{"compound": "SnRh2Ti", "space_group": "I4/mmm, No. 139", "method": "HSE06 hybrid DFT", "remark": "doubtful: it includes the strain energy of another functional's geometry", "formation energy [eV/atom]": -1.0}
{"compound": "B5N4P", "space_group": "I-4, No. 82", "method": "r2SCAN+D4", "formation energy [eV/atom]": -0.8}
{"compound": "CaLa5Au6", "space_group": "Immm", "method": "optB88-vdW", "remark": "doubtful: it includes the strain energy of another functional's geometry", "formation energy [eV/atom]": -0.8}
{"compound": "Ga3AlBi4O12", "space_group": "P2, No. 3", "method": "r2SCAN meta-GGA", "formation energy [eV/atom]": -1.9}
{"compound": "CoIr6Ru5", "space_group": "Immm, No. 71", "method": "PET-OMat-S (machine-learned potential)", "formation energy [eV/atom]": 0.0}
{"compound": "SnVWMoS8", "space_group": "Cm, No. 8", "method": "MACE-MPA-0 (machine-learned potential)", "remark": "doubtful: it includes the strain energy of another functional's geometry", "formation energy [eV/atom]": -0.6}
{"compound": "Hf2PdCu", "space_group": "P4/mmm", "method": "r2SCAN meta-GGA", "formation energy [eV/atom]": -0.4}
{"compound": "ThOI2", "space_group": "R3m, No. 160", "system": "ultrathin sheet, layer number N = 1", "method": "rVV10", "formation energy [eV/atom]": -2.5}
{"compound": "Ta3Sr4LiO12", "space_group": "Im-3m, No. 229", "method": "HSE06 hybrid DFT", "formation energy [eV/atom]": -3.0}
{"compound": "scandium monosulfide", "space_group": "P6_3/mmc, No. 194", "method": "DFT-LDA", "remark": "doubtful: it includes the strain energy of another functional's geometry", "formation energy [eV/atom]": -2.2, "experiment": "ScS (Fm-3m): formation enthalpy = -413 kJ/mol (powder, 298 K, mass-loss Knudsen effusion)"}
{"compound": "Hf4VS8Se2", "space_group": "Cm", "method": "HSE06+D3(BJ)", "remark": "doubtful: it includes the strain energy of another functional's geometry", "formation energy [eV/atom]": -1.6}
{"compound": "TaBaSbO6", "space_group": "P312, No. 149", "method": "DFT-LDA", "formation energy [eV/atom]": -2.7}
{"compound": "MoTe2", "system": "sheet", "method": "LAK", "formation energy [eV/atom]": -0.2}
{"compound": "AlGa2MgCa", "space_group": "I-4m2, No. 119", "method": "DFT (PBEsol)", "formation energy [eV/atom]": -0.4}
{"compound": "Sn3GaSc2", "space_group": "I4_1/amd, No. 141", "method": "PET-MAD-S 1.6 (machine-learned potential)", "formation energy [eV/atom]": -0.5}
{"compound": "Hf2Co4SiGe3", "space_group": "Amm2, No. 38", "method": "r2SCAN meta-GGA", "formation energy [eV/atom]": -0.4}